First-principles data

We ran DFT-PBEsol on AgCuPdSn (space group R3m) (at 3 GPa) and found that its density of states within about 0.2 eV of the Fermi energy is 0.325 states/eV per atom.
When W4SeS7 (space group Cm) (-3% biaxial strain in the (100) plane) is calculated with PBE0@PBE, the theoretical electronic band gap is 2.24 eV.
We ran DFT (LDA) on MoSeS (space group P-6m2, #187) (remark: doubtful: it includes the strain energy of another functional's geometry) and found that its E_f is -0.90 eV/atom.
We ran HSEsol on Pb4SnTe5 (space group I4/mmm, #139) and found that its theoretical minimum direct band gap is 0.693 eV. Experiment gives Pb0.8Sn0.2Te (alloy, Fm-3m) a band gap of 0.21 eV (300 K, p-type, near-surface region, from extrapolation of capacitance curve, electrolyte capacitance-voltage).
When HfN (space group P6_3/mmc, #194) is calculated with DFT (r2SCAN), the cell volume per atom is 11.5 Å³/atom. In experiments on HfN (Fm-3m), the volume is 11.53 Å³/atom (diffraction).
When Mg (space group C2/m, #12) is calculated with DFT-PBE, the G_VRH is 20.86 GPa, the E_VRH is 52.75 GPa, the energy difference ΔE with respect to the P63/mmc phase is -7.52 meV atom⁻¹, the polycrystalline Poisson's ratio ν (Hill average) is 0.264, the polycrystalline P-wave velocity is 6.067 km/s and the vt (polycrystal) is 3.435 km/s. Experiment gives Mg (A3, P63/mmc) a Poisson's ratio of 0.291 (298 K). Experiment gives Mg (P63/mmc) a shear modulus of 17.3 GPa (single crystal, Hill average of measured single-crystal constants), a Young's modulus of 44.8 GPa (cast), a longitudinal speed of sound of 5.77 km/s (drawn, annealed) and a transverse speed of sound of 3050 m/s (mean value).
When TaSi4CGe4 (space group R3m, #160) is calculated with PET-MAD-S 1.6 (machine-learned potential), the lowest zone-center optical phonon frequency (negative if imaginary) is 42.37 1/cm.
We ran DFT (r2SCAN) on KH2PO3S (space group Cm) (remark: doubtful: it includes the strain energy of another functional's geometry) and found that its E_f is -1.60 eV/atom.
When EuZnAlP2 (space group P2_1/m, #11) (under uniaxial strain of +0.75% in the [010] direction) is calculated with DFT-PBE, the d_max from Zn to its first coordination shell is 2.551 Å and the mean strain normal to the load axis is -0.225 %.
When ZnSnTe2 (space group P-6m2) is calculated with HSE06@PBE (remark: doubtful), the theoretical minimum direct band gap is 0.868 eV.
When α-AuSe (relaxed from C2/m polymorph 2) is calculated with r2SCAN+rVV10, the density of states within about 0.2 eV of the Fermi energy is 0.141 states/eV per atom.
When Li2BiNbO6 (space group R-3, #148) is calculated with DFT-PBEsol, the CBM effective mass is 0.70 m_e.
We ran SCAN on a two-dimensional structure of TiSiTe (in the ZrSiTe lattice) and found that its WF is 5.00 eV.
When ordered Ge0.5Si0.5O2 (space group Pmn2_1, #31) (+1.6% isotropic strain within the (001) plane) is calculated with MACE-MPA-0 (machine-learned potential), the elastic strain energy is 6.579 meV atom⁻¹ and the direction-averaged in-plane stress σip (positive for tension) is 7.338 GPa.
When CaCoO2 (space group P4/mmm) (+0.8% uniaxial strain along [100]) is calculated with DFT-PBE, the magnetic moment is 0.51 μB/atom.
When SbNbC2 (space group P63mc) is calculated with PET-OMat-S (machine-learned potential) (remark: without LO-TO splitting), the highest phonon wavenumber at q = 0 (without LO–TO splitting) is 685 1/cm.
We ran DFT (r2SCAN) on a two-dimensional structure of WVTe4 and found that its density of states within about 0.2 eV of the Fermi energy is 0.419 states/eV per atom.
When Au3Ge (space group Fm-3m, #225) is calculated with revTPSS, the theoretical electronic band gap is 0.00 eV.
We ran PET-OMat-S (machine-learned potential) on TiTaCSi (space group R3m) and found that its lowest zone-center optical phonon frequency (negative if imaginary) is 151.7 1/cm.
When CoNiGe2 (space group Pmc2_1, #26) (+1.5% isotropic strain within the (100) plane) is calculated with DFT-PBE, the density of states within about 0.2 eV of the Fermi energy is 0.414 states/eV per atom, the elastic strain energy is 2.105 meV atom⁻¹ and the direction-averaged in-plane stress σip (positive for tension) is 1.453 GPa.
When chalcopyrite ZnGeP2 (space group I-42d) (+1.5% uniaxial strain along [001], other dimensions held) is calculated with DFT-PBEsol, the CBM effective mass is 0.35 m_e.
We ran DFT (LDA) on CoPt2Si6 (space group Immm, #71) and found that its density of states within about 0.2 eV of the Fermi energy is 0.181 states/eV per atom.
When LiCaHSnO4 (space group P2_1, #4) is calculated with MACE-MPA-0+D3(BJ) (machine-learned potential), the lowest zone-center optical phonon frequency (negative if imaginary) is 97.70 1/cm.
When thiospinel NiCo2S4 (-2.4% isotropic strain within the (110) plane) is calculated with DFT-PBEsol (remark: doubtful), the elastic strain energy is 13.45 meV atom⁻¹.
We ran PBE+U on Ca3MnCr2O8 (space group P21) and found that its cell parameter a is 5.495 Å, its unit-cell parameter b is 5.436 Å, its c lattice constant is 11.32 Å and its conventional unit-cell parameter β is 90.20 °.
When PbPN3 (space group Amm2, #38) is calculated with DFT-PBE (remark: doubtful: it includes the strain energy of another functional's geometry), the E_f is 0.51 eV/atom.
We ran DFT-PBEsol on K4ZnAs2 (space group R-3m, #166) and found that its G_VRH is 7.93 GPa, its E_VRH is 20.51 GPa, its single-crystal elastic constant C11 is 30.09 GPa, its single-crystal elastic constant C12 is 9.71 GPa and its single-crystal elastic constant C13 is 7.24 GPa.
When Sr2ZrTiO6 (space group Amm2, #38) is calculated with rigid-ion Morse (force field) (remark: doubtful), the lowest zone-center optical phonon frequency (negative if imaginary) is 93.20 1/cm.
When WMoO6 (space group Cmcm) (-1.5% biaxial strain in the (001) plane) is calculated with SevenNet-l3i5 (machine-learned potential), the cell volume per atom is 14.2 Å³/atom.
When rock salt HfC is calculated with DFT (r2SCAN), the cell volume per atom is 12.4 Å³/atom.
We ran LDA (VWN) on TiReS4 (space group P-6m2, #187) (external pressure of 6 GPa) and found that its density of states within about 0.2 eV of the Fermi energy is 0.758 states/eV per atom.
We ran DFT-PBE on zinc-blende CdTe (space group F-43m) (+1% uniaxial strain along [111]) and found that its elastic strain energy is 0.544 meV atom⁻¹ and its applied uniaxial stress (σ > 0 for tension) is 0.477 GPa.